Crystal, Symmetry, Case, Theory, Volume [Å³/atom], experiment
rhombohedral In₅Ga₃Sb₈, R3m, -, GGA-PBEsol, 32.4, -
cubic CaMnCr₄Se₈, F4̄3m, -, MACE-MPA-0 (machine-learned potential), 23.4, -
trigonal HgZn₃STe₃, P3m1, +0.8% biaxial strain in the (10-10) plane, Stillinger-Weber (force field), 27.3, -
cubic NiIn₂, Fm3̄m, -, BLYP, 21.7, -
Cd3Mg2STe4, R3m, -, PET-OMAD-S (machine-learned potential), 31.7, -
rhombohedral HgZnSe₂, R3m, -, PET-OMat-S (machine-learned potential), 27.1, -
ZrGe2N4, R3m, -, PET-OMAD-S+D3(BJ) (machine-learned potential), 11.1, -
tetragonal Nb₃Au₂, I4/mmm, +1.2% biaxial strain in the (001) plane, mBEEF, 17.4, unstrained Nb3Au2 (I4/mmm): volume = 17.34 Å³/atom (diffraction)
rhombohedral KNa₂Au₃Sb₂, R3̄m, -, PET-OMAD-S (machine-learned potential), 25.6, -
tetragonal TiAu₄, I4/m, +0.75% uniaxial strain along [100], r²SCAN-L, 17.4, -
tetragonal VNbO₅, P4/nmm, -, rVV10, 13.5, -
BeTe, P42/mnm, at 1 GPa, GGA-PBEsol, 22.8, -
tetragonal LiAgAl₂Se₄, I4̄2m, -, HSE, 23.8, -
Al4NAs3, Pmm2, -, r²SCAN+D3(BJ), 18.7, -
2H-YCuO₂, P6₃/mmc, -, SevenNet-l3i5 (machine-learned potential), 15.7, -
orthorhombic PtLi₃, Pmmm, -, MACE-MPA-0 (machine-learned potential), 14.9, -